Computed values

When CsKSb (space group R-3m) is calculated with r²SCAN+rVV10, the volume per atom is 45.0 Å³ per atom.

When GeO$_2$ (space group C2/c) is calculated with B3LYP, the volume per atom is 13.7 Å³ per atom. In the lab, GeO2 (P42/mnm) shows a volume of 9.21 Å³/atom (diffraction).

When Fe$_3$NiP$_{10}$Se$_2$ (space group P$\bar{1}$) is calculated with DFT (PBEsol), the volume per atom is 14.6 Å³ per atom.

We ran DFT (r2SCAN) on Ta$_2$Mn$_3$Si (space group P6$_3$/mmc) and found that its volume per atom is 13.5 Å³ per atom.

We ran r²SCAN+U on MoF3 (space group P6322) and found that its volume per atom is 13.6 Å³ per atom. Experiment gives MoF3 (Pm-3m) a volume of 14.81 Å³/atom (diffraction).

When SnRe2O6 (space group No. 162) is calculated with DFT (r2SCAN), the volume per atom is 10.9 Å³ per atom.

When NiTa2O6 (space group P321) is calculated with r²SCAN+U, the volume per atom is 11.0 Å³ per atom. In the lab, NiTa2O6 (P42/mnm) shows a volume of 11.33 Å³/atom (diffraction).

When tetragonal Cr$_5$Si$_3$ is calculated with DFT (r2SCAN), the volume per atom is 12.2 Å³ per atom. In the lab, it shows a volume of 12.18 Å³/atom (diffraction).

When MgBeSiS4 (space group I-4) is calculated with r²SCAN+rVV10, the volume per atom is 19.7 Å³ per atom.

When AlC$_2$N (space group R3m) is calculated with hybrid DFT (HSE06), the volume per atom is 8.0 Å³ per atom.

We ran DFT (r2SCAN) on AgScO2 (space group Pna21) and found that its volume per atom is 15.3 Å³ per atom.

When Ni$_{17}$O$_{24}$ (space group P2/m) is calculated with r²SCAN+U, the volume per atom is 10.1 Å³ per atom.

When SrInSn$_4$ (space group Immm) is calculated with DFT (r2SCAN), the volume per atom is 29.5 Å³ per atom.

When CdO (space group Fm-3m) is calculated with r²SCAN+rVV10, the volume per atom is 12.9 Å³ per atom. When CdO (Fm-3m) is measured, the volume is 12.94 Å³/atom (diffraction).

We ran DFT (r2SCAN) on MnZn$_3$ (space group P6$_3$/mmc) and found that its volume per atom is 14.0 Å³ per atom. As measured, MnZn3 (Pm-3m) has a volume of 14.38 Å³/atom (diffraction).

We ran r²SCAN+rVV10 on C$_2$Te (space group R$\bar{3}$m) and found that its volume per atom is 18.5 Å³ per atom.

We ran DFT (r2SCAN) on HgNbO$_3$ (space group P4$_1$2$_1$2) and found that its volume per atom is 15.1 Å³ per atom.

We ran DFT (r2SCAN) on BiMg2Sc3S8 (space group R-3m) and found that its volume per atom is 22.7 Å³ per atom.

We ran DFT (r2SCAN) on PaC (space group I4$_1$md) and found that its volume per atom is 16.0 Å³ per atom.

When (SF3)(BF4) (space group Pnma) is calculated with HSE06+D3, the volume per atom is 13.6 Å³ per atom. In the lab, (SF3)(BF4) (Pnma) shows a volume of 13.77 Å³/atom (diffraction).

When MgBe$_7$Te$_8$ (space group Cmc2$_1$) is calculated with r²SCAN+rVV10, the volume per atom is 23.6 Å³ per atom.

We ran r²SCAN+U on Zn$_5$Ni$_2$O$_9$ (space group I4$_1$/acd) and found that its volume per atom is 10.1 Å³ per atom.

When GaSiO$_2$N (space group C2/m) is calculated with DFT (r2SCAN), the volume per atom is 9.4 Å³ per atom.

We ran HSE06+D3 on WMoSe2S2 (space group P-6m2) and found that its volume per atom is 17.9 Å³ per atom.

We ran r²SCAN+U on TiNb$_4$O$_5$ (space group P4/m) and found that its volume per atom is 12.2 Å³ per atom.

When CrGe$_5$Te$_6$Se (space group R3m) is calculated with DFT (r2SCAN), the volume per atom is 27.5 Å³ per atom.

When Nd2BiO2 (space group P-3m1) is calculated with r²SCAN+rVV10, the volume per atom is 21.7 Å³ per atom.

We ran DFT (r2SCAN) on Ag$_3$Au$_3$In (space group Ama2) and found that its volume per atom is 18.1 Å³ per atom.

When Cu$_3$SiH (space group Pm$\bar{3}$m) is calculated with DFT (PBEsol), the volume per atom is 10.0 Å³ per atom.

We ran optB86b-vdW on HfS$_2$ (space group P6$_3$/mmc) and found that its volume per atom is 22.1 Å³ per atom.

When MgZr$_4$N$_6$ (space group C2) is calculated with hybrid DFT (HSE06), the volume per atom is 12.7 Å³ per atom.

When Li$_3$MgSbO$_5$ (space group P$\bar{1}$) is calculated with DFT (r2SCAN), the volume per atom is 9.4 Å³ per atom.